{"compound": "strontium calcium zinc phosphide SrCaZnP2", "space_group": "Cmc2_1", "method": "PET-OMat-S+D3(BJ) (machine-learned potential)", "heat of formation [eV per atom]": -1.03}
{"compound": "In3HfRh8 intermetallic", "space_group": "P3m1", "method": "r²SCAN+SOC", "atomic volume [Å³/atom]": 16.3}
{"compound": "vacancy-ordered double perovskite Rb2SeBr6", "system": "under uniaxial strain of -2.4% in the [111] direction", "method": "TASK", "remark": "doubtful", "electron effective mass [mₑ]": 0.56}
{"compound": "TaCoNi", "space_group": "Cmcm", "method": "HISS", "calculated energy gap [eV]": 0.00}
{"compound": "AuCuSO", "space_group": "R3m", "method": "LDA+U", "calculated energy gap [eV]": 0.00}
{"compound": "C10H7F2N3O", "space_group": "P-1", "system": "P = 2 GPa", "method": "r²SCAN+rVV10", "atomic volume [Å³/atom]": 8.8, "expt.": "C10H7F2N3O (P-1) at ambient pressure: volume 10.66 Å³/atom (294 K, diffraction)"}
{"compound": "Sr2LiO2I", "space_group": "R-3m", "method": "GGA-PBEsol", "atomic volume [Å³/atom]": 23.1}
{"compound": "Ni3Cu intermetallic", "space_group": "Pmm2", "method": "PET-OMat-S (machine-learned potential)", "heat of formation [eV per atom]": 0.05}